Simulation summary

| Crystal | Space group | System | measured | Functional | Electron effective mass m* [mₑ] |
|---|---|---|---|---|---|
| tetragonal Al₂InAs₂Sb | I4̄m2 | - | - | rSCAN | 0.11 |
| rock-salt SrSe | Fm-3m | - | - | WC | 0.37 |
| wurtzite cadmium(II) selenide | P6₃mc | under an applied pressure of 2 GPa | CdSe (wurtzite, P63mc) at ambient pressure: electron mass = 0.13 m_e (300 K) | revPBE | 0.07 |
| cubic zinc telluride | - | - | electron mass = 0.13 m_e | LDA | 0.08 |